Computed values

r²SCAN gives BaSr2Mg in Fm-3m a volume of 45 Å³ per atom.
DD-RSH-CAM predicts that KZrSbO5 in No. 15 (at the lattice parameters of KZrPO5) has a calculated band gap of 5.6 eV.
PBEsol+D3(BJ) predicts that Ca5TeSe4 in No. 71 has a hole mass (harmonic mean over directions) of 0.400 m_e.
v2-sregTM predicts that SrRu2GeAs in No. 107 (under biaxial strain of +3% in the (001) plane, other dimensions fixed) has a density of states within about 0.2 eV of the Fermi level of 0.493 states/eV per atom.
r²SCAN predicts that VCo3S4 (vanadium cobalt sulfide) in No. 215 has a lowest optical phonon at the zone centre (negative if imaginary) of 118.3 cm⁻¹.
SevenNet-0 (machine-learned potential) gives BaSrBiSbO6 in Cm a volume of 16 Å³ per atom.
vdW-DF2 gives Ir2NiAgAl4 intermetallic in No. 65 a formation energy of -0.6 eV per atom.
PBEsol+DMFT predicts that ThCr2Si2-type LaCo2P2 in No. 139 has a largest lasting moment of a d shell in the paramagnet of 0.348 μB, a largest instantaneous moment of a d shell of 1.411 μB and a mass enhancement of the quasiparticles of 1.568.
mTASK predicts that BaIn2PbO6 in R-3 has a calculated band gap of 3.3 eV.
PBEsol gives chalcopyrite BeGeN2 (remark: doubtful) a mean electron effective mass of 0.37 electron masses.
HSE06 gives lithium tetrafluoroborate in No. 63 a formation energy of -3.1 eV per atom. As measured, LiBF4 (P3121) has a formation enthalpy of -1843 kJ/mol, or -3.184 eV/atom (298.15 K, National Bureau of Standards critical evaluation of thermochemical measurements).
MACE-MPA-0 (machine-learned potential) predicts that Hf2PtPd in Cmmm has a formation energy of -0.8 eV per atom.
PBEsol gives scheelite-type scandium vanadate in No. 88 a highest zone-centre vibration of the computed cell of 822.2 cm⁻¹.
HISS predicts that Pd5Ag3 intermetallic in No. 65 (-0.8% [010] uniaxial strain) has a volume of 16 Å³ per atom.
r²SCAN predicts that InScAu2Si2 (indium scandium gold silicide) in No. 187 has a density of states within about 0.2 eV of the Fermi level of 0.320 states/eV per atom.
PBEsol gives HfTi2InB (hafnium titanium indium boride) in No. 123 (remark: without LO-TO splitting) a highest zone-center phonon frequency of 682 cm⁻¹.